Computed values

| formula | symmetry | system | observed | method | remark | result |
|---|---|---|---|---|---|---|
| triclinic AuFeF6 | P-1, #2 | - | - | r²SCAN+rVV10 | - | magnetic moment 0.62 μB per atom |
| orthorhombic Zr5Rh2Pt | Fmmm, #69 | substitutional Au impurity at the Rh site (Au_{Rh}), substitution level 1/8 | - | SOGGA11 | - | density of states within about 0.4 eV of the Fermi level 1.084 states/eV per atom |
| orthorhombic Nb12InAl3 | Pmmm, #47 | neutral Nb monovacancy (V_{Nb}) (site 4 of 5), supercell size: 32 atoms, reference: pure elements | - | PET-OMat-S (machine-learned potential) | - | formation energy 2.01 eV |
| BaRhCu2 | R3m | neutral Ba vacancy, 32-atom cell, from the pure elements | - | PET-OMAD-S (machine-learned potential) | - | formation energy 2.82 eV |
| rhombohedral LiNbO2 | R3m, #160 | - | - | DFT (LDA) | doubtful: it includes the strain energy of another functional's geometry | formation energy -2.74 eV per atom |
| monoclinic Cd3Zn5S2Te6 | Cm, #8 | - | - | evGW@r²SCAN | - | calculated widest gap near the Fermi level 1.422 eV; calculated gap between filled and empty levels 1.422 eV |
| SrPt3Ga2 | P6/mmm | neutral Ga-on-Pt antisite, 36-atom cell, from the pure elements | - | DFT-r2SCAN | - | formation energy 1.59 eV |
| monoclinic MgCd2S2Te | Cm, #8 | - | - | B1WC | - | calculated band gap 0.95 eV |
| avogadrite (KBF4) | Pnma | - | volume 13.90 Å³/atom (diffraction) | DFT-HSE06 | - | volume 14.3 Å³ per atom |
| tetragonal FeCo3 | I4/mmm, #139 | (100) facet, 7.0 Å thick film | - | DFT-r2SCAN | - | magnetic moment 2.13 μB per atom |
| cubic BeZn3S4 | P-43m, #215 | - | - | DFT-PBEsol | - | highest zone-centre vibration of the computed cell 505.7 cm⁻¹; Poisson's ratio (Hill average) 0.291; longitudinal speed of sound in a polycrystal 5.937 km/s; transverse speed of sound in a polycrystal 3.220 km/s; elastic Debye temperature 409.4 K |
| MoIr3Al2 | P4/mmm | - | - | DFT-PBEsol | - | volume 13.7 Å³ per atom |
| tetragonal Ca3LaPd4 | P4/mmm, #123 | substitutional Y impurity at the La site (Y_{La}), substitution level 1/4 | - | DFT-r2SCAN | - | lattice constant a 3.553 Å; lattice constant c 14.08 Å; mean distance from the doped site to its 8 nearest neighbours 3.007 Å; change in volume per atom -0.770 % |
| InGa2TeSe2 | Cm | sheet, 1 layer | - | rVV10 | doubtful | electron affinity 4.38 eV |
| monoclinic TiMo8 | C2/m, #12 | (100) facet, 6.0 Å thick film | - | DFT (LDA) | - | density of states within about 0.2 eV of the Fermi level 1.094 states/eV per atom |
| orthorhombic SiGe | Pmmn, #59 | substitutional Ga impurity at the Si site (Ga_{Si}), substitution level 1/16 | - | PET-MAD-S 1.6 (machine-learned potential) | - | substitution energy 0.03 eV |